First-principles data

formula; symmetry; system; theory; remark; result; experiment
Re3Al; Cmcm, #63; -; SCAN; -; average DOS within approximately ±0.2 eV of the Fermi level 0.668 states/eV per atom; -
HfZrNbS6; P3m1, #156; biaxial ε_∥ = +1.2%, (0001) plane; PBE+D3(BJ); -; "average DOS within approximately ±0.2 eV of the Fermi level 0.309 states/eV per atom; E_strained − E_unstrained 2.904 meV/atom; average in-plane stress (tensile positive) 1.978 GPa"; -
PtAu; R-3m; -; DFT (LDA); -; "average DOS within approximately ±0.2 eV of the Fermi level 0.579 states/eV per atom; avg. Fermi velocity v_F 6.445 10⁵ m/s; VRH shear modulus G 54.91 GPa; Young's modulus (Voigt–Reuss–Hill average) 153.4 GPa; second-order elastic constant C11 363.0 GPa; second-order elastic constant C12 201.3 GPa"; -
simple cubic Ge; Pm-3m, #221; -; MS2; -; average DOS within approximately ±0.2 eV of the Fermi level 0.450 states/eV per atom; -
LaC2; I4/mmm; on the lattice of YC2; DFT-PBEsol; -; "average DOS within approximately ±0.2 eV of the Fermi level 0.260 states/eV per atom; avg. Fermi velocity v_F 8.718 10⁵ m/s"; -
HfN; P-6m2, #187; -; DFT (r2SCAN); -; "average DOS within approximately ±0.2 eV of the Fermi level 0.763 states/eV per atom; avg. Fermi velocity v_F 3.414 10⁵ m/s; energy relative to the rock-salt phase 407.6 meV/atom"; -
TiPd2Ir; Fm-3m; -; MS2; -; "average DOS within approximately ±0.2 eV of the Fermi level 0.864 states/eV per atom; avg. Fermi velocity v_F 2.828 10⁵ m/s"; -
Ni3Al4; C2/m, #12; -; DFT-PBEsol; -; average DOS within approximately ±0.2 eV of the Fermi level 0.496 states/eV per atom; -
Cd2AsI; R-3m, #166; -; DFT-PBEsol; -; "average DOS within approximately ±0.2 eV of the Fermi level 0.234 states/eV per atom; avg. Fermi velocity v_F 6.376 10⁵ m/s"; -
NiSi; P6_3/mmc, #194; -; DFT-PBEsol; -; "average DOS within approximately ±0.2 eV of the Fermi level 0.422 states/eV per atom; avg. Fermi velocity v_F 7.226 10⁵ m/s; VRH shear modulus G 48.30 GPa; Young's modulus (Voigt–Reuss–Hill average) 133.1 GPa; energy relative to the Pmmn phase 63.32 meV/atom; Voigt-Reuss-Hill Poisson ratio ν_VRH 0.378"; NiSi (Pnma): Young's modulus 132 GPa (average for polycrystalline thin film)
L11 NiCu; -; -; DFT-PBEsol; doubtful; "average DOS within approximately ±0.2 eV of the Fermi level 0.848 states/eV per atom; spin polarization near the Fermi level -25.14 %; largest local magnetic moment (spin contribution) 0.206 Bohr magnetons"; -
Al3CuS3Te2; P-62m, #189; -; DFT-PBE; -; average DOS within approximately ±0.2 eV of the Fermi level 0.218 states/eV per atom; -
WPb2; P6422; -; DFT (r2SCAN); -; average DOS within approximately ±0.2 eV of the Fermi level 0.569 states/eV per atom; -
RhCo; Cmmm; -; WC; -; "average DOS within approximately ±0.2 eV of the Fermi level 1.581 states/eV per atom; avg. Fermi velocity v_F 3.223 10⁵ m/s; spin polarization near the Fermi level -42.84 %; largest local magnetic moment (spin contribution) 1.879 Bohr magnetons"; -
TiAuCu2; P4/mmm; -1% biaxial strain in the (001) plane; DFT-PBEsol; -; "average DOS within approximately ±0.2 eV of the Fermi level 0.790 states/eV per atom; spin polarization near the Fermi level 22.61 %; largest local magnetic moment (spin contribution) 0.349 Bohr magnetons; E_strained − E_unstrained 1.346 meV/atom; average in-plane stress (tensile positive) -1.338 GPa"; -
Fe5Co4Mn; P4/mmm; -; DFT (r2SCAN); -; "average DOS within approximately ±0.2 eV of the Fermi level 0.400 states/eV per atom; spin polarization near the Fermi level -11.72 %; largest local magnetic moment (spin contribution) 3.027 Bohr magnetons"; -
ordered Hf0.5Zr0.5Si0.75Ge0.25; Pm, #6; biaxial ε_∥ = -2.4%, (001) plane; SCAN; -; average DOS within approximately ±0.2 eV of the Fermi level 0.245 states/eV per atom; -
Co3PdFe2; P3m1, #156; -; revPBE; -; "average DOS within approximately ±0.2 eV of the Fermi level 1.014 states/eV per atom; spin polarization near the Fermi level -69.35 %; largest local magnetic moment (spin contribution) 2.687 Bohr magnetons"; -
SnSeTe; -; isolated sheet; DFT (LDA); -; average DOS within approximately ±0.2 eV of the Fermi level 0.624 states/eV per atom; -
C16 Zr2Ni; -; biaxial ε_∥ = +3%, (100) plane; BLYP; -; average DOS within approximately ±0.2 eV of the Fermi level 1.062 states/eV per atom; -
PdAu3; Pm-3m, #221; in the unit cell of NiAu3; DFT-PBEsol; -; average DOS within approximately ±0.2 eV of the Fermi level 0.324 states/eV per atom; -
Sr2TaSnO6; P4/mmm, #123; -; AM05; -; average DOS within approximately ±0.2 eV of the Fermi level 0.072 states/eV per atom; -
rock-salt VN; -; -; DFT-PBE; -; "average DOS within approximately ±0.2 eV of the Fermi level 0.872 states/eV per atom; avg. Fermi velocity v_F 4.250 10⁵ m/s; VRH shear modulus G 156.8 GPa; Young's modulus (Voigt–Reuss–Hill average) 403.4 GPa; second-order elastic constant C11 609.0 GPa; second-order elastic constant C12 166.4 GPa"; "shear modulus 159 GPa (isotropic average), Young's modulus 357 GPa (NaCl type); VN (Fm-3m): C11 533 GPa (film, line-focus acoustic microscopy), C12 135 GPa (film, line-focus acoustic microscopy)"
NiCu2; I4/mmm, #139; -; DFT-PBEsol; doubtful; average DOS within approximately ±0.2 eV of the Fermi level 0.629 states/eV per atom; -
NiAs-type CrTe; -; -; optB88-vdW; -; "average DOS within approximately ±0.2 eV of the Fermi level 0.520 states/eV per atom; avg. Fermi velocity v_F 3.692 10⁵ m/s; spin polarization near the Fermi level 50.50 %; largest local magnetic moment (spin contribution) 3.666 Bohr magnetons"; ordered moment 2.45 μB (NiAs type, for Cr)
VSe2; -; sheet; DFT-PBEsol; doubtful; "average DOS within approximately ±0.2 eV of the Fermi level 0.758 states/eV per atom; largest local magnetic moment (spin contribution) 0.195 Bohr magnetons"; -
ZrVS2Se2; P-3m1, #164; -; PBE+D3(BJ); -; "average DOS within approximately ±0.2 eV of the Fermi level 0.422 states/eV per atom; spin polarization near the Fermi level 63.22 %; largest local magnetic moment (spin contribution) 1.192 Bohr magnetons"; -
LuNi5; P6/mmm, #191; +2.25% shear, axes [0001] and [11-20]; DFT-PBE; -; "average DOS within approximately ±0.2 eV of the Fermi level 1.023 states/eV per atom; spin polarization near the Fermi level -33.05 %; largest local magnetic moment (spin contribution) 0.371 Bohr magnetons; E_strained − E_unstrained 1.501 meV/atom; stress in shear 1.597 GPa"; -
FeIr3; Pm-3m; -; DFT-PBE; not the ground state; "average DOS within approximately ±0.2 eV of the Fermi level 1.226 states/eV per atom; spin polarization near the Fermi level 33.47 %; VRH shear modulus G 161.9 GPa; Young's modulus (Voigt–Reuss–Hill average) 407.3 GPa; second-order elastic constant C11 441.2 GPa; second-order elastic constant C12 200.3 GPa"; -
LiMg2Ga; Fm-3m, #225; -; vdW-DF-C09; -; "average DOS within approximately ±0.2 eV of the Fermi level 0.265 states/eV per atom; avg. Fermi velocity v_F 6.908 10⁵ m/s; VRH shear modulus G 24.09 GPa; Young's modulus (Voigt–Reuss–Hill average) 60.45 GPa; second-order elastic constant C11 55.90 GPa; second-order elastic constant C12 33.60 GPa"; -
AgIn; P4/mmm, #123; biaxial ε_∥ = +1.2%, (001) plane; PW91; -; "average DOS within approximately ±0.2 eV of the Fermi level 0.339 states/eV per atom; avg. Fermi velocity v_F 11.69 10⁵ m/s"; -
Mn3Co2Ni; P4/mmm, #123; -; DFT (r2SCAN); -; "average DOS within approximately ±0.2 eV of the Fermi level 0.586 states/eV per atom; spin polarization near the Fermi level 83.34 %; largest local magnetic moment (spin contribution) 3.428 Bohr magnetons"; -